Compound & Method & Computed band-gap energy [eV] & experiment \\
\hline
alpha-AgGaO2 & RS-DDH & 2.2 & band gap 2.5 eV (3-layer polytype, powder, diffuse reflectance) \\